First-principles data

| crystal | space group | system | measured | theory | remark | result |
|---|---|---|---|---|---|---|
| Ba₂SSe₃Zn₂ | #12 | - | - | hybrid DFT (HSE06) | - | calculated energy gap 2.80 eV |
| MgZnO2 | Pna21 | - | MgZnO2 (alloy, P63mc): band gap = 4.5 eV (film) | LDA (VWN) | - | calculated lowest direct bandgap 2.123 eV |
| CMgZn | #216 | - | - | r2SCAN0 | - | calculated energy gap 2.31 eV |
| LiMgNaSe₄Zr | #10 | -1% uniaxial strain along [100] | - | DFT (r2SCAN) | - | hole effective mass (harmonic mean over directions) 0.479 m0; elastic strain energy 0.580 meV/atom; tension-positive uniaxial stress -0.861 GPa |
| AlHf₅Rh₄ | #123 | - | - | LDA (VWN) | - | DOS within ~0.2 eV of E_F 0.812 states/eV per atom |
| GaNi₂Ru | #123 | on the lattice of FeNi2Ga | - | HISS | doubtful | max. atomic spin moment m_s 1.611 μB |
| Al₅IrNiRu₃ | #99 | - | - | DFT (PBEsol) | - | lowest zone-center optical phonon frequency (negative if imaginary) 76.63 cm⁻¹ |
| Sc4RhCu3 | P4/mmm | - | - | MACE-MPA-0 (machine-learned potential) | - | compression modulus 91 GPa |
| Cu3Mg | Pm-3m | on the lattice of Cu3Ag | - | DFT-LDA | - | DOS within ~0.2 eV of E_F 0.292 states/eV per atom; G_H 48.96 GPa; polycrystalline Young's modulus (Hill) 130.2 GPa; elastic constant C11 154.6 GPa; elastic constant C12 113.8 GPa; elastic constant C44 86.73 GPa |
| FeIY | #164 | - | - | vdW-DF2 | - | ΔE_f -0.93 eV/atom |
| TiIrCuAl5 | P3m1 | - | - | MS2 | - | DOS within ~0.2 eV of E_F 0.359 states/eV per atom |
| AsGa₂In₂Sb₃ | #160 | - | - | DFT (PBEsol) | - | DOS within ~0.2 eV of E_F 0.075 states/eV per atom |
| TiW2S8 | P-3m1 | on the lattice of HfW2S8 | - | HSE06+D3(BJ) | - | calculated energy gap 0.84 eV |
| F₅GdSr | #123 | - | - | DFT (r2SCAN) | doubtful | hole effective mass (harmonic mean over directions) 2.437 m0 |
| P₄Sr₃Zn₂ | #12 | - | - | PET-MAD-S 1.6 (machine-learned potential) | without LO-TO splitting | highest phonon wavenumber at q = 0 (without LO–TO splitting) 405 cm⁻¹ |
| BaBrHO | #186 | on the lattice of SrHOBr | - | MGGAC | doubtful | hole effective mass (harmonic mean over directions) 3.312 m0 |
| face-centered cubic Ar | - | -0.8% biaxial strain in the (111) plane | unstrained Ar (fcc, Fm-3m): band gap = 14.2 eV | HSE06+D3 | - | calculated energy gap 10.20 eV |
| AlCu₂GaS₄ | #82 | +1.5% uniaxial strain along [110] | - | SevenNet-0+D3(BJ) (machine-learned potential) | - | V/N 18.2 Å^3/atom |
| As₂Ga₂In₅Sb₅ | #160 | at 1.5 GPa | - | DFT (r2SCAN) | - | calculated energy gap 0.00 eV |
| NbO₄Sn | #65 | - | - | DFT (r2SCAN) | - | DOS within ~0.2 eV of E_F 0.253 states/eV per atom |
| wadsleyite (Mg2SiO4) | Imma | +3.6% biaxial strain in the (001) plane | - | PET-OMAD-S (machine-learned potential) | - | elastic strain energy 23.67 meV/atom; mean in-plane stress (negative in compression) 10.06 GPa |
| Hg2CaGe | Fm-3m | - | - | HSEsol | doubtful: the cell is unstable against strain in DFT | G_H 6.19 GPa; polycrystalline Young's modulus (Hill) 17.90 GPa; elastic constant C11 56.94 GPa; elastic constant C12 54.67 GPa; elastic constant C44 15.61 GPa; Poisson's ratio (Voigt–Reuss–Hill average) 0.446 |
| N₄Ti₃V₂ | #12 | at 16 GPa | - | SOGGA | - | DOS within ~0.2 eV of E_F 0.257 states/eV per atom |
| InGa2Sc3N6 | Amm2 | +2% biaxial strain in the (001) plane | - | hybrid DFT (HSE06) | - | calculated energy gap 1.30 eV |
| WCo2Ni | P4/mmm | - | - | PET-OMat-S (machine-learned potential) | - | G_H 111.0 GPa; polycrystalline Young's modulus (Hill) 289.8 GPa; elastic constant C11 350.1 GPa; elastic constant C12 191.3 GPa; elastic constant C13 196.9 GPa; elastic constant C33 364.9 GPa |
| Ti2Pt2InSb | I-42d | -1.2% biaxial strain in the (001) plane | - | DFT (r2SCAN) | - | hole effective mass (harmonic mean over directions) 0.777 m0; elastic strain energy 3.747 meV/atom; mean in-plane stress (negative in compression) -2.448 GPa |
| LiNbO3-type ZnSnO3 | R3c | +3.6% uniaxial strain along [1-100] | - | DFT (PBEsol) | - | V/N 11.4 Å^3/atom |
| C₅H₈Se₃ | #15 | - | - | DFT-LDA | - | average electron effective mass 2.26 m0 |
| TaMnCo2 | P4/mmm | spins up-up-down | - | DFT (r2SCAN) | - | total magnetic moment per atom 0.21 μB per atom |
| Ni₆Pd | #166 | - | - | EAM (force field) | without LO-TO splitting | highest phonon wavenumber at q = 0 (without LO–TO splitting) 308 cm⁻¹ |
| CrPt6Al | P4/mmm | - | - | OFR2 | - | total magnetic moment per atom 0.33 μB per atom |
| InSnTi₄ | #187 | - | - | DFT-LDA | - | V/N 17.2 Å^3/atom |